First-principles data

We ran optB88-vdW on In6 P5 Sb1 (P3m1, trigonal) and found that its average volume per atom is 28 Å^3/atom.
When Ac1 Cs1 Se2 (P6₃/mmc, hexagonal) is calculated with PBEsol, the average volume per atom is 37 Å^3/atom.
We ran r2SCAN+D3(BJ)-ATM on Hf2Zr2S5Te3 (Pm) and found that its average volume per atom is 26 Å^3/atom.
We ran PBEsol on Al1 Mg1 Rh2 (Fm3̄m, cubic) and found that its average volume per atom is 14 Å^3/atom.
When Cu2 Ga1 Mn1 (Fm3̄m, cubic) is calculated with r2SCAN, the average volume per atom is 13 Å^3/atom.
When Au2 Ta3 (I4/mmm, tetragonal) is calculated with HSE06, the average volume per atom is 18 Å^3/atom.
When Au1 Cu1 Rb2 Se2 (C2/m, monoclinic) (-2% uniaxial strain along [001]) is calculated with SevenNet-0 (machine-learned potential), the average volume per atom is 35 Å^3/atom.
When Al1 Nb2 Ru3 (P4/mmm, tetragonal) is calculated with r2SCAN, the average volume per atom is 15 Å^3/atom.
We ran MACE-MPA-0 (machine-learned potential) on lanthanum ditelluride (C2/m, monoclinic) (-0.75% uniaxial strain along [100]) and found that its average volume per atom is 37 Å^3/atom. In experiments on unstrained LaTe2 (P4/nmm), the volume is 31.74 Å³/atom (diffraction).
When Br1 Cl5 Cs2 Po1 (I4mm, tetragonal) (+2% biaxial strain in the (100) plane) is calculated with PET-MAD-S 1.6 (machine-learned potential), the average volume per atom is 35 Å^3/atom.
When RbLaSe2 (R-3m) is calculated with PBEsol, the average volume per atom is 33 Å^3/atom. In experiments on it, the volume is 33.60 Å³/atom (153 K, diffraction).
We ran HSE06 on In2Al2SbAs3 (P-4m2) (-0.75% uniaxial strain along [001]) and found that its average volume per atom is 27 Å^3/atom.